Relaxed structures from a DFT study of Si on Sr's site in SrTiO3 (Pm-3m)

They can include metastable forms and reference structures, such as a clean host or a free molecule. Learned potentials proposed many of the starting structures, and made any amorphous part.

A periodic cell (O36SiSr11Ti12, charge +2), relaxed in r2SCAN with forces of up to 0.25 eV/Å left:
60
Lattice="3.9067 7.8133 3.9067 3.9067 3.9067 -7.8133 -3.9067 7.8133 -3.9067" pbc="T T T"
Ti 1.909 13.608 -9.804
O 1.917 11.739 -9.595
O 1.974 6.197 -7.811
Sr 0.007 7.842 -7.828
O 1.919 9.653 -7.804
Sr 0.027 11.738 -7.839
O 2.016 13.814 -7.787
Sr 3.899 15.585 -7.808
Ti 2.019 5.972 -5.963
O -1.738 7.862 -6.012
O 3.933 9.635 -5.981
O 0.027 13.594 -5.951
Ti 1.873 9.779 -5.908
O 2.073 11.733 -5.936
Ti 1.905 13.653 -5.88
O 3.947 17.415 -5.933
O 3.953 6.104 -5.784
Ti -2.015 9.724 -5.78
O 0.029 9.889 -5.837
O 3.909 13.758 -5.766
Ti 5.836 13.771 -5.848
O 1.851 7.814 -5.687
O 1.838 15.675 -5.706
O 5.832 11.728 -5.361
Si 6.73 11.016 -4.156
O 1.938 5.631 -3.969
Sr 0.024 11.677 -3.968
O 2.039 2.208 -3.944
Sr -0.033 3.923 -3.868
O -1.658 5.955 -3.859
Sr 0.011 7.845 -3.881
Sr 3.883 7.825 -3.884
O 5.788 9.645 -3.92
O -1.906 9.718 -3.889
O 2.019 9.888 -3.894
Sr 3.71 11.776 -3.884
O 1.767 13.615 -3.818
O 6.425 11.699 -2.696
O 2.11 7.838 -2.079
O -1.713 11.749 -2.068
Ti 1.941 5.819 -2.045
Ti -2.008 5.909 -2.017
O 0.035 9.665 -1.961
Ti 1.917 9.746 -1.965
O 3.953 13.493 -2.038
O 3.965 10.026 -1.892
Ti 2.038 13.713 -1.876
O 1.919 3.937 -1.791
O 0.078 5.965 -1.828
Ti 5.83 9.697 -1.844
O 1.769 11.793 -1.808
O 0 14.184 -1.263
Sr -0.029 3.898 -0.115
Sr -0.034 7.831 -0.044
O 2.158 6.057 0.052
Sr 3.923 7.833 0.067
O 1.92 9.581 0.055
Ti 1.827 5.703 1.796
O 2.064 11.727 1.812
O 3.937 9.729 1.887
